We ran r2SCAN on CsRbSn2Br6 in P4/mmm and found that its lattice constant a is 5.830 Å, its lattice constant c is 23.32 Å, its density is 3.918 g/cm³, its mean distance to the nearest neighbour is 3.145 Å, its shortest distance from Br to its first shell of neighbours is 2.889 Å and its longest distance from Br to its first shell of neighbours is 2.942 Å. We ran r2SCAN on HfWO5 in Pm (-1.2% uniaxial strain along [001]) and found that its lattice constant a is 3.894 Å, its lattice constant b is 3.779 Å, its lattice constant c is 6.452 Å, its density is 7.800 g/cm³, its mean distance to the nearest neighbour is 1.885 Å and its shortest distance from Hf to its first shell of neighbours is 1.966 Å. We ran PBEsol on Ga2PAs in Cm (+1.6% uniaxial strain along [001]) and found that its lattice constant a is 14.50 Å, its lattice constant b is 3.901 Å, its lattice constant c is 9.489 Å, its density is 4.743 g/cm³, its mean distance to the nearest neighbour is 2.384 Å and its shortest distance from Ga to its first shell of neighbours is 2.348 Å. When Li2Mg in Fd-3m, No. 227 is calculated with PBEsol, the lattice constant a is 7.798 Å, the density is 1.070 g/cm³, the mean distance to the nearest neighbour is 2.916 Å, the shortest distance from Mg to its first shell of neighbours is 3.233 Å and the longest distance from Mg to its first shell of neighbours is 3.377 Å. When Pt2GeSi in Pmma, No. 51 (+1% isotropic strain within the (001) plane) is calculated with r2SCAN, the lattice constant a is 4.999 Å, the lattice constant b is 5.005 Å, the lattice constant c is 4.962 Å, the density is 13.13 g/cm³, the mean distance to the nearest neighbour is 2.456 Å and the shortest distance from Ge to its first shell of neighbours is 2.455 Å. When Sn5GeSi10 in P2, No. 3 (+2% isotropic strain within the (100) plane) is calculated with r2SCAN, the lattice constant a is 5.684 Å, the lattice constant b is 11.85 Å, the lattice constant c is 5.930 Å, the density is 3.937 g/cm³, the mean distance to the nearest neighbour is 2.479 Å and the shortest distance from Sn to its first shell of neighbours is 2.586 Å. We ran PBE on VSi in Amm2, No. 38 (under uniaxial strain of -1% in the [001] direction) and found that its lattice constant a is 3.883 Å, its lattice constant b is 3.009 Å, its lattice constant c is 4.505 Å, its density is 4.987 g/cm³, its mean distance to the nearest neighbour is 2.529 Å and its shortest distance from Si to its first shell of neighbours is 2.529 Å. We ran PBE on GaInSe2 in I222, No. 23 (-2% isotropic strain within the (001) plane) and found that its lattice constant a is 6.486 Å, its lattice constant b is 7.834 Å, its lattice constant c is 8.221 Å, its density is 5.446 g/cm³, its mean distance to the nearest neighbour is 2.677 Å and its shortest distance from In to its first shell of neighbours is 2.630 Å. When Ni9DySi2 in I41/amd, No. 141 is calculated with PBE, the lattice constant a is 9.749 Å and the lattice constant c is 6.148 Å. When GaCoCr2 in Fm-3m, No. 225 (at a pressure of 6 GPa) is calculated with PBE, the lattice constant a is 5.840 Å, the density is 7.757 g/cm³, the mean distance to the nearest neighbour is 2.529 Å, the shortest distance from Co to its first shell of neighbours is 2.529 Å, the longest distance from Co to its first shell of neighbours is 2.529 Å and the change in volume is -3.485 %. We ran PBE+D3(BJ) on V3S4Se2 in P-3m1, No. 164 (under uniaxial strain of +1.5% in the [11-20] direction) and found that its lattice constant a is 3.211 Å, its lattice constant c is 17.16 Å, its density is 4.722 g/cm³, its mean distance to the nearest neighbour is 2.367 Å, its shortest distance from V to its first shell of neighbours is 2.327 Å and its longest distance from V to its first shell of neighbours is 2.483 Å. When Ti2SrBaO6 in Pm, No. 6 (-0.8% isotropic strain within the (100) plane) is calculated with PBEsol, the lattice constant a is 4.008 Å, the lattice constant b is 3.899 Å, the lattice constant c is 7.849 Å, the density is 5.640 g/cm³, the mean distance to the nearest neighbour is 2.064 Å and the shortest distance from Ti to its first shell of neighbours is 1.853 Å. When SnSi4CGe4 in R3m (at 3 GPa) is calculated with LDA, the lattice constant a is 3.761 Å, the lattice constant c is 46.95 Å, the density is 4.622 g/cm³, the mean distance to the nearest neighbour is 2.242 Å, the shortest distance from C to its first shell of neighbours is 1.879 Å and the longest distance from C to its first shell of neighbours is 1.879 Å. When α-GeSe (under uniaxial strain of -4.5% in the [001] direction) is calculated with rev-vdW-DF2 (remark: doubtful), the lattice constant a is 11.20 Å and the mean transverse strain is 1.651 %. Experimentally, GeSe (orthorhombic alpha-GeSe, Pnma) has a = 10.833, b = 3.836, c = 4.395 Å (single crystal, 250.7 K, Pnma setting, single-crystal XRD, on the paper's own axes). We ran PBE on V in Im-3m, No. 229 (at a pressure of 5 GPa) and found that its lattice constant a is 2.970 Å, its density is 6.455 g/cm³, its mean distance to the nearest neighbour is 2.573 Å, its shortest distance from V to its first shell of neighbours is 2.573 Å, its longest distance from V to its first shell of neighbours is 2.573 Å and its change in volume is -2.576 %. In experiments on V (A2, Im-3m) at ambient pressure, a = 3.024 Å (298 K). In experiments on V (bcc, Im-3m) at ambient pressure, the density is 6.1 g/cm³. We ran PBE on Cr2CuS4 in Fd-3m, No. 227 and found that its lattice constant a is 9.846 Å, its density is 4.116 g/cm³, its mean distance to the nearest neighbour is 2.302 Å and its shortest distance from Cu to another atom is 2.269 Å. As measured, it has a = 9.82 Å (spinel).